ZnBi2 [No. 164]
functional: GGA-PBEsol
volume: 26.7 Å³ per atom

HfZr2TiN4 [Pmm2]
functional: r²SCAN
volume: 11.4 Å³ per atom

W4IrPt3 [Fmm2], +0.8% uniaxial strain along [010]
functional: PET-OMat-S (machine-learned potential)
volume: 15.5 Å³ per atom

TaNbP2 [No. 7]
functional: LAK
volume: 16.3 Å³ per atom

YRh2B2C [No. 139], at 5 GPa
functional: PET-OMat-S (machine-learned potential)
volume: 12.1 Å³ per atom

LaYScGaC [Pmmm], +0.8% biaxial strain in the (001) plane
functional: PET-OMat-S (machine-learned potential)
volume: 23.2 Å³ per atom

Co4ZnAl3 [P4/mmm]
functional: HSE
volume: 11.2 Å³ per atom

CuBS2 [No. 4]
functional: r²SCAN
volume: 15.8 Å³ per atom

ZrTi7Au2Ag2 [No. 107], +0.75% biaxial strain in the (001) plane
functional: SevenNet-l3i5 (machine-learned potential)
volume: 17.9 Å³ per atom

Co3AgNi4 [P4/mmm]
functional: GGA-PBEsol
volume: 11.2 Å³ per atom

C6H6IP [P21/m], at 1 GPa
functional: HSE06+D3
volume: 12.5 Å³ per atom

MgCoC4N4Se4 [No. 82]
functional: GGA-PBEsol
volume: 21.0 Å³ per atom

Al2NiCu2 [No. 139]
functional: GGA-PBEsol
volume: 12.0 Å³ per atom

CdPb4S4Se [No. 160], +0.75% uniaxial strain along [11-20]
functional: r²SCAN
volume: 25.9 Å³ per atom

CuZnP2O7 [No. 5]
functional: r²SCAN
volume: 10.8 Å³ per atom

Ni5In3 [No. 65], +1.6% biaxial strain in the (010) plane
functional: SevenNet-l3i5 (machine-learned potential)
volume: 14.6 Å³ per atom

K2SnSeTe [No. 11], +0.75% uniaxial strain along [010]
functional: r²SCAN
volume: 39.6 Å³ per atom

CdO [No. 225]
functional: vdW-DF3-opt2
volume: 13.3 Å³ per atom
observed: volume = 12.94 Å³/atom (diffraction)

Ag4Sn [No. 12], +2.4% biaxial strain in the (100) plane
functional: GAM
volume: 20.2 Å³ per atom

Bi2Sb2Se3 [No. 166]
functional: r2SCAN+D3(BJ)
volume: 29.7 Å³ per atom

C10H14O4Pt [No. 2], -1.6% biaxial strain in the (001) plane
functional: rVV10
volume: 9.0 Å³ per atom
observed: unstrained C10H14O4Pt (P-1): volume = 9.54 Å³/atom (200 K, diffraction)

Mg5In [No. 38]
functional: HSE
volume: 22.9 Å³ per atom

InSbSeTe2 [No. 5]
functional: SevenNet-l3i5 (machine-learned potential)
volume: 34.7 Å³ per atom

InCrO2 [C2/m], +1.5% biaxial strain in the (010) plane
functional: GGA-PBEsol
volume: 12.7 Å³ per atom

Ti2Ru2In [P4/mbm]
functional: PET-OMat-S (machine-learned potential)
volume: 16.6 Å³ per atom

Ni3Au [No. 139]
functional: GGA-PBEsol
volume: 12.1 Å³ per atom

CdSnGePAs [No. 1]
functional: SOGGA
volume: 23.2 Å³ per atom

BaO4 [No. 15]
functional: SevenNet-l3i5 (machine-learned potential)
remark: doubtful: it relaxed to a cell whose proportions differ from the given one's by over 8%
volume: 15.4 Å³ per atom

SrAu2Sn2 [P4/nmm]
functional: PET-OMAD-S (machine-learned potential)
volume: 24.5 Å³ per atom

Ba2Mg4Cu2ZnCd [P4mm]
functional: r²SCAN
volume: 25.7 Å³ per atom

Nb3TeCl7 [No. 156]
functional: SevenNet-l3i5+D3(BJ) (machine-learned potential)
volume: 24.1 Å³ per atom

Mn5FeCo6 [No. 65]
functional: MEAM (force field)
volume: 11.4 Å³ per atom